Simulation summary

formula, space group, system, theory, remark, result, experiment
C4Si3Ti, Amm2, under biaxial strain of +2% in the (001) plane, HSE06 hybrid DFT, -, computed lowest direct band-gap energy E_dir 2.589 eV, -
CsO3RbSn2, C2, lattice fixed to that of CsKSn2O3, HSE06 hybrid DFT, -, computed lowest direct band-gap energy E_dir 2.111 eV, -
wurtzite BAs, P63mc, at 16 GPa, GFN1-xTB (tight binding), -, computed lowest direct band-gap energy E_dir 2.667 eV, "BAs (zinc blende, F-43m) at ambient pressure: smallest direct gap 4.12 eV (300 K, spectroscopic ellipsometry)"
O6SnSr2Ti, I4/m, -, revM06, -, computed lowest direct band-gap energy E_dir 7.060 eV, -
LiAgIn2S4, I-4, on the lattice of LiAgGa2S4, HSE06 hybrid DFT, -, computed lowest direct band-gap energy E_dir 2.662 eV, -
Al5P3As2, I-4m2, -, TASK, -, computed lowest direct band-gap energy E_dir 2.554 eV, -
As2GeTe4, R-3m, "uniaxial [1-100] strain of -3.6%, laterally clamped", HSE06 hybrid DFT, -, computed lowest direct band-gap energy E_dir 0.424 eV, -
Ag2BaS4Sn, I222, uniaxial [010] strain of -3.6%, GW (G0W0 from HSE06), -, computed lowest direct band-gap energy E_dir 2.544 eV, -
GeMg2O4, Cmc2_1, lattice fixed to that of Mg2SiO4, DD-PBE0+SOC, -, computed lowest direct band-gap energy E_dir 7.402 eV, "GeMg2O4 (spinel, Fd-3m): optical gap 5.1 eV (film, spectroscopic ellipsometry)"
BaBi2Sr2, P-3m1, lattice fixed to that of BaSr2Sb2, r2SCAN meta-GGA, doubtful: two programs disagree under PBEsol, computed lowest direct band-gap energy E_dir 1.528 eV, -
KSr2O6I, R-3, -, DFT-LDA, -, computed lowest direct band-gap energy E_dir 2.499 eV, -
BGaP2, R3m, "uniaxial [1-100] strain of +3%, laterally clamped", HSE03, -, computed lowest direct band-gap energy E_dir 1.597 eV, -
HfO4Pb2, P4_2/mbc, lattice fixed to that of Sn2HfO4, r²SCANh, -, computed lowest direct band-gap energy E_dir 3.219 eV, -
F6GaRh, R-3, lattice fixed to that of InRhF6, r²SCAN0, -, computed lowest direct band-gap energy E_dir 4.994 eV, -
AlCu2Se4Tl, I-4, -, HSE06 hybrid DFT, -, computed lowest direct band-gap energy E_dir 0.710 eV, -
Ba2Nb2O7, C2/m, +3% uniaxial strain along [010], DD-RSH-CAM, -, computed lowest direct band-gap energy E_dir 7.703 eV, -
GeO2Sn, P4mm, under biaxial strain of -4.5% in the (001) plane, HSE12, -, computed lowest direct band-gap energy E_dir 2.989 eV, -
Ag3PS4, Pmn2_1, -, GW (G0W0 from r²SCAN), -, computed lowest direct band-gap energy E_dir 2.155 eV, "band gap 2.43 eV (powder, diffuse reflectance)"
AlB2InN4, Pm, uniaxial [001] strain of -2.25%, revPBE0, -, computed lowest direct band-gap energy E_dir 4.443 eV, -
GaN4Sc3, C2/m, -, HSE06 hybrid DFT, -, computed lowest direct band-gap energy E_dir 2.385 eV, -
Li3PS4, I-42m, lattice fixed to that of Li3PSe4, HISS, -, computed lowest direct band-gap energy E_dir 4.527 eV, -
Mo2O8Zr, C2/m, +2.25% shear deformation between [100] and [010], HSE06+D3(BJ), -, computed lowest direct band-gap energy E_dir 4.755 eV; strain energy per atom 1.013 meV atom⁻¹; σ_shear 0.950 GPa, -
GaS, R-3m, "-1.5% uniaxial strain along [0001], other dimensions held", GW (G0W0 from HSE06), -, computed lowest direct band-gap energy E_dir 3.094 eV, "GaS (3-layer polytype, R-3m): band gap 2.55 eV (film, room-temperature photoluminescence)"
Ga2MgN4Sn, Pmm2, -, HSE06 hybrid DFT, -, computed lowest direct band-gap energy E_dir 1.709 eV, -